Simulation summary

MoAl₆O₁₂ [#148] by HSE06 hybrid DFT => average volume per atom 9.0 Å³ per atom
AgCuNi₈ [#83] by MACE-MPA-0 (machine-learned potential) => average volume per atom 11.7 Å³ per atom
PtTe [#166] by rev-vdW-DF2 => average volume per atom 23.2 Å³ per atom; vs lab value: volume 22.65 Å³/atom (diffraction)
InCs₂H₅ [#123], +2% uniaxial strain along [110] by MACE-MPA-0 (machine-learned potential) => average volume per atom 22.5 Å³ per atom
Ni₂WSi₃ [#26] by GGA-PBEsol => average volume per atom 12.7 Å³ per atom
ZnIr₂Co [#99] by GGA-PBEsol => average volume per atom 12.9 Å³ per atom
WZnSe₄ [#9] by GGA-PBEsol => average volume per atom 22.4 Å³ per atom
NiCo₂Ru [#8], +1.5% biaxial strain in the (010) plane by GGA-PBEsol => average volume per atom 11.3 Å³ per atom
KLaSeTe [#160] by GGA-PBEsol => average volume per atom 34.4 Å³ per atom
CSe [#198] by DFT-LDA => average volume per atom 17.6 Å³ per atom
BeCaSbH [#156] by GGA-PBEsol => average volume per atom 16.8 Å³ per atom
C₁₀H₄N₂S₂ [#2] by HSE06+D3(BJ) => average volume per atom 12.5 Å³ per atom; vs lab value: volume 12.78 Å³/atom (173 K, diffraction)
Pt₅Yb [#191], +2.4% uniaxial strain along [0001] by GGA-PBEsol => average volume per atom 17.8 Å³ per atom
copper(II) sulphide [#12] by GGA-PBEsol => average volume per atom 14.8 Å³ per atom; vs lab value: CuS (P63/mmc): volume 16.82 Å³/atom (55 K, diffraction)
Ni₂Co₃Si₅ [#12] by MACE-MPA-0 (machine-learned potential) => average volume per atom 10.7 Å³ per atom
AlPt₂Pd₂ [#139] by r2SCAN meta-GGA => average volume per atom 14.7 Å³ per atom
Co3Ni [P4/mmm] by EAM (force field) => average volume per atom 11.1 Å³ per atom
Al₆MoNb [#123], -1.5% uniaxial strain along [001] by mBEEF => average volume per atom 15.0 Å³ per atom
HgBaGe [#194] by GGA-PBEsol => average volume per atom 29.3 Å³ per atom
Ag₂AsOF₅ [#44], -1% biaxial strain in the (001) plane by GGA-PBEsol => average volume per atom 16.9 Å³ per atom
AlFeBi₂O₆ [#123] by MS0 (remark: doubtful) => average volume per atom 10.7 Å³ per atom
Ga₂In₅P₅As₂ [#44] by SevenNet-0+D3(BJ) (machine-learned potential) => average volume per atom 24.6 Å³ per atom
alpha-hafnium metal by GGA-PBEsol => average volume per atom 21.5 Å³ per atom; vs lab value: volume 22.35 Å³/atom (diffraction)
Cu₂Ni₃Co [#156] by EAM (force field) => average volume per atom 11.2 Å³ per atom